Computed values

Cu$_{7}$InO$_{4}$ in P2/m, no. 10, (100) biaxial strain, ε = -1.5%
functional: GGA-PBE
mean atomic volume: 14.7 Å^3/atom

ZrTaC2 in Fd-3m
functional: MACE-MPA-0 (machine-learned potential)
mean atomic volume: 12.0 Å^3/atom

Ru$_{6}$ThLaB$_{4}$ in P6/mmm, no. 191, (10-10) biaxial strain, ε = -1%
functional: GGA-PBEsol
mean atomic volume: 13.1 Å^3/atom

ordered Hf$_{0.75}$Zr$_{0.25}$O$_{2}$ in P2/m, no. 10, under 3 GPa
functional: WC
mean atomic volume: 12.3 Å^3/atom

TiPbO$_{2}$S in Pmm2, no. 25, under 9 GPa
functional: MACE-MPA-0 (machine-learned potential)
mean atomic volume: 14.9 Å^3/atom

ordered NiGe$_{0.25}$Si$_{0.75}$ in Cmc2$_{1}$, no. 36
functional: GGA-PBEsol
mean atomic volume: 12.2 Å^3/atom

GaIn$_{2}$Cu$_{3}$O$_{6}$ in C2/m, no. 12
functional: MACE-MPA-0 (machine-learned potential)
mean atomic volume: 13.4 Å^3/atom

Sn$_{2}$LaKO$_{6}$ in P4/mmm, no. 123, -2% uniaxial deformation along [001]
functional: GGA-PBEsol
mean atomic volume: 13.3 Å^3/atom

Bi$_{2}$Fe$_{2}$Rb in I4/mmm, no. 139, magnetic ordering: ferromagnetic
functional: GGA-PBEsol
mean atomic volume: 24.4 Å^3/atom

W2Mn3Si in P63/mmc, -1.2% uniaxial strain along [0001]
functional: MACE-MPA-0 (machine-learned potential)
mean atomic volume: 12.4 Å^3/atom

alpha-CaF$_{2}$, (001) biaxial strain, ε = -1.2%
functional: rev-vdW-DF2
mean atomic volume: 13.5 Å^3/atom
experimental value: unstrained CaF2 (Fm-3m): volume 13.59 Å³/atom (diffraction)

MgCu3O4 in P-43m
functional: LDA
remark: doubtful
mean atomic volume: 11.0 Å^3/atom

W2MoSi6 in C2/m, +1% biaxial strain in the (010) plane
functional: MACE-MPA-0 (machine-learned potential)
mean atomic volume: 13.7 Å^3/atom

Cu$_{6}$Gd$_{2}$As$_{5}$ in I4/mmm, no. 139
functional: PBE+U
mean atomic volume: 17.5 Å^3/atom

HfSn2GeO8 in Cmm2
functional: LDA+U
mean atomic volume: 11.5 Å^3/atom

L12 TaCo3 in Pm-3m, +1.5% biaxial strain in the (110) plane
functional: EAM (force field)
mean atomic volume: 12.5 Å^3/atom
experimental value: unstrained TaCo3 (Pm-3m): volume 12.36 Å³/atom (diffraction)

B2 RuTa
functional: MACE-MPA-0 (machine-learned potential)
mean atomic volume: 15.9 Å^3/atom
experimental value: volume 16.19 Å³/atom (diffraction)

AlMn$_{6}$BSb in P-6, no. 174
functional: PET-OMat-S (machine-learned potential)
mean atomic volume: 12.7 Å^3/atom

ReNbTe$_{4}$ in P-6m2, no. 187
functional: rev-vdW-DF2
mean atomic volume: 25.9 Å^3/atom

MgNaP in P6$_{3}$mc, no. 186
functional: PET-OMAD-S+D3(BJ) (machine-learned potential)
mean atomic volume: 23.2 Å^3/atom

Ni$_{5}$Mn$_{3}$ in Im-3m, no. 229
functional: PET-OMat-S (machine-learned potential)
mean atomic volume: 11.8 Å^3/atom

ordered Ga$_{0.5}$Al$_{0.5}$N in P3m1, no. 156
functional: GGA-PBE
mean atomic volume: 11.4 Å^3/atom

PbBaH$_{6}$ in R-3m, no. 166, under 12 GPa
functional: WC
mean atomic volume: 10.5 Å^3/atom

AuC$_{6}$ in P6/mmm, no. 191, under 3 GPa
functional: r2SCAN+SOC
mean atomic volume: 11.8 Å^3/atom

CsCl-type PdMg in Pm-3m, no. 221
functional: PET-MAD-S 1.6 (machine-learned potential)
mean atomic volume: 15.7 Å^3/atom
experimental value: volume 15.19 Å³/atom (diffraction)

LaLuZr2O7 in Imma
functional: r²SCAN
mean atomic volume: 13.6 Å^3/atom

CrSr$_{3}$N$_{3}$ in P6$_{3}$/m, no. 176
functional: GGA-PBE
mean atomic volume: 19.8 Å^3/atom

Pt4SiGe3 in Pm
functional: PET-OMat-S (machine-learned potential)
mean atomic volume: 16.5 Å^3/atom

ScGaN2 in P3m1
functional: MACE-MPA-0 (machine-learned potential)
mean atomic volume: 13.1 Å^3/atom

Sn2Si in Imma, +1% uniaxial strain along [010]
functional: GFN1-xTB (tight binding)
mean atomic volume: 29.3 Å^3/atom

Al$_{3}$TaLaCa$_{3}$O$_{12}$ in Amm2, no. 38
functional: vdW-DF-C09
mean atomic volume: 11.1 Å^3/atom

MoReTe4 in P-6m2
functional: rVV10
mean atomic volume: 26.8 Å^3/atom